Simulation summary

formula; symmetry; method; result; measured
YAu2; I4/mmm; vdW-DF3-opt2; "length of lattice vector a 3.713 Å; unit-cell parameter c 8.996 Å"; a = 3.691, c = 8.959 Å (MoSi2 type)
PbFe12O19; P63/mmc; revPBE; ΔH_f -1.14 eV per atom; -
LBO (LiB3O5); Pna21; DFT (r2SCAN); "length of lattice vector a 8.390 Å; b-axis lattice constant 7.353 Å"; a = 8.46, b = 7.381, c = 5.17 Å (248 K, diffraction, on the paper's own axes)
LaCuOS; P4/nmm; AM05; volume 16.3 A^3/atom; volume 17.00 Å³/atom (diffraction)
InTe-II; -; AM05; length of lattice vector a 6.171 Å; a = 6.177 Å (298 K)
α-Cd3As2; I41/acd; B3LYP; ΔH_f -0.20 eV per atom; formation enthalpy -42 kJ/mol (solution calorimetry in KBr-bromine)
Nd3Ga3Ge2O10S3; P-62c; SCAN; ΔH_f -2.34 eV per atom; -
gamma-Ge3N4; -; revTPSS; "C33 374 GPa; C44 218 GPa; C66 218 GPa"; -
pseudobrookite MgTi2O5; -; r2SCAN+rVV10; crystal cohesive energy 6.55 eV per atom; -
alpha-Co2Si; -; rev-vdW-DF2; ΔH_f -0.44 eV per atom; formation enthalpy -115 kJ/mol, or -0.399 eV/atom (298 K)
BiMg2VO6; Pnma; DFT (LDA); volume 12.6 A^3/atom; -
CaBi2; Cmcm; vdW-DF3-opt2; "longitudinal sound speed c_l 2.87 km s⁻¹; transverse sound speed c_T 1.55 km s⁻¹; Debye temperature θ_D 163 K"; Debye temperature 157 K (orthorhombic ZrSi2 type, single crystal, calorimetric, low-temperature specific heat in 500 Oe)